We ran LDA on KYHfTiO$_{6}$ (F$\bar{4}$3m) and found that its theoretical band gap E$_{g}$ is 2.19 eV.
We ran PBEsol on IrPt$_{2}$Cu$_{3}$ (Pmmm) (in the CoPt$_{2}$Cu$_{3}$ lattice) and found that its theoretical band gap E$_{g}$ is 0.00 eV.
When imiterite (Ag2HgS2) (P21/c) is calculated with PET-OMAD-S (machine-learned potential), the average volume per atom is 19.8 Å³ per atom. Experimentally, it has a volume of 20.34 Å³/atom (diffraction).
We ran LDA on Hg2Zn4SeTe5 (P3m1) and found that its average volume per atom is 28.3 Å³ per atom.
We ran r2SCAN+D3(BJ) on BClBrI (P21/m) (+1% biaxial strain in the (010) plane, other dimensions held) and found that its theoretical band gap E$_{g}$ is 3.70 eV.
When ZrWSnS6 (P3m1) is calculated with HSE06, the mean density of states in a window of roughly ±0.2 eV centred on E$_{F}$ is 0.130 states/eV per atom.
We ran r2SCAN on FeNi2Ga (P4/mmm) (at 7.5 GPa) (remark: doubtful) and found that its element-resolved orbital moment for the most magnetic element is 0.047 μ_B.
When wolframite-type NiWO$_{4}$ ([010] axis strained uniaxially by +3%) is calculated with PBEsol, the magnetic moment is 0.33 μB per atom.
We ran r2SCAN on orthorhombic ZnGeN2 (Pna21) (+1.5% uniaxial strain along [100]) and found that its reciprocal of the direction-averaged inverse hole effective mass is 0.653 m_e, its strain energy per atom is 2.077 meV atom⁻¹ and its axial stress under uniaxial loading (tensile positive) is 4.133 GPa.
When Sn$_{3}$As$_{4}$ (P$\bar{4}$3m) is calculated with WC, the average electron effective mass is 0.09 m_e.
When LiSmAg$_{2}$P$_{2}$ (P$\bar{3}$m1) is calculated with PET-OMat-S (machine-learned potential), the average volume per atom is 18.1 Å³ per atom.
When Cu$_{2}$HgGeSeTe$_{3}$ (Cm) (+1.2% equibiaxial strain in (001)) is calculated with r2SCAN, the mean density of states in a window of roughly ±0.2 eV centred on E$_{F}$ is 0.055 states/eV per atom, the strain energy per atom is 1.310 meV atom⁻¹ and the average in-plane stress (tensile positive) is 0.684 GPa.
When scheelite-type SrMoO$_{4}$ (4 GPa) is calculated with DSH, the theoretical lowest direct band-gap energy E$_{dir}$ is 6.875 eV.
We ran r2SCAN on Mg$_{2}$Au$_{3}$Ag$_{4}$ (C2/m) (20 GPa) and found that its mean density of states in a window of roughly ±0.2 eV centred on E$_{F}$ is 0.212 states/eV per atom.
When NiAgCu2 (P2/m) is calculated with SevenNet-0 (machine-learned potential), the Hill shear modulus is 34.19 GPa, the Young's modulus E in the Hill approximation is 94.36 GPa, the Poisson's ratio from the Hill-averaged bulk and shear moduli is 0.380, the longitudinal wave speed c$_{L}$ in a polycrystal is 4.378 km/s, the speed of sound (shear waves, polycrystal) is 1.925 km/s and the Debye temperature from elastic constants is 273.7 K.
When ZnIn$_{2}$S$_{2}$TeSe (P1) is calculated with PBEsol+U, the theoretical lowest direct band-gap energy E$_{dir}$ is 0.953 eV.